Calculated properties

Crystal & Symmetry & System & Method & Remark & Volume [A^3/atom] & experiment \\
\hline
RuCo$_3$NiAg$_3$ & P1, #1 & P1 ordering, 53% unlike pairs & MACE-MPA-0 (machine-learned potential) & - & 14.0 & - \\
C$_8$H$_8$Cl$_4$ & P2$_1$/c, #14 & - & HSE06+D3 & - & 12.6 & - \\
InAl$_3$As$_4$ & Cmmm, #65 & - & DFT-PBEsol & - & 19.3 & - \\
ScTa2Ga4 & I4/mmm & - & DFT-r2SCAN & - & 17.1 & - \\
Ta$_4$Mo$_3$ & I4mm, #107 & - & PET-OMAD-S (machine-learned potential) & - & 16.6 & - \\
AsS$_2$ & C2/m, #12 & - & rev-vdW-DF2 & - & 22.9 & - \\
BaRu2SbP & I4mm & - & DFT-PBEsol & - & 21.6 & - \\
PdSn$_3$P$_4$ & Pmm2, #25 & - & DFT-r2SCAN & - & 24.5 & - \\
Mg$_3$P$_2$O$_8$ & Cmce, #64 & under biaxial strain of -1% in the (001) plane & DFT-r2SCAN & - & 9.6 & unstrained Mg3P2O8 (P21/c): volume 12.18 Å³/atom (diffraction) \\
Cd4ZnSe5 & I-4 & - & DFT-HSE06 & - & 27.7 & - \\
akimotoite (magnesium metasilicate) & R$\bar{3}$, #148 & - & rigid-ion Morse (force field) & - & 9.3 & volume 8.75 Å³/atom (diffraction) \\
6H-carborundum & - & relaxed from P63mc & DFT-PBEsol & - & 10.3 & volume 10.36 Å³/atom (6-layer polytype, diffraction) \\
Pb$_4$Sn$_3$S$_7$ & Imm2, #44 & -4.5% uniaxial strain parallel to [100] & HSE12 & - & 25.2 & - \\
CdHgS2 & Pna21 & +1.5% biaxial strain in the (001) plane & DFT-PBEsol & - & 25.4 & - \\
NbSbO$_5$ & P4/nmm, #129 & - & DFT-r2SCAN & - & 14.2 & - \\
Rb$_2$Cu$_2$STe & Amm2, #38 & - & DFT-PBEsol & - & 33.4 & - \\
Ca$_2$Co$_3$Au & R$\bar{3}$m, #166 & - & HSEsol & - & 17.6 & - \\
Sc$_2$CoRh$_3$Sn$_2$ & Fmmm, #69 & -1.5% uniaxial strain parallel to [100] & DFT-PBEsol & - & 15.8 & - \\
rock-salt calcia & Fm$\bar{3}$m, #225 & +1.2% uniaxial strain parallel to [110] & TM & - & 14.0 & unstrained CaO (Fm-3m): volume 13.91 Å³/atom (diffraction) \\
Hg$_2$SnSiP$_4$ & Aem2, #39 & - & rVV10 & - & 24.5 & - \\
TaNb$_2$ZrS$_8$ & P$\bar{6}$m2, #187 & - & GFN1-xTB (tight binding) & doubtful: it relaxed to a cell whose proportions differ from the given one's by over 8% & 17.9 & - \\
K$_4$Li$_2$AlGaP$_4$ & I222, #23 & under biaxial strain of +1.5% in the (001) plane & DFT-HSE06 & - & 23.5 & - \\
aluminium tetraoxycarbide & Cmc2$_1$, #36 & - & DFT-r2SCAN & - & 12.4 & volume 12.46 Å³/atom (diffraction) \\
HfZrCN & P4mm, #99 & - & SCAN & - & 12.2 & - \\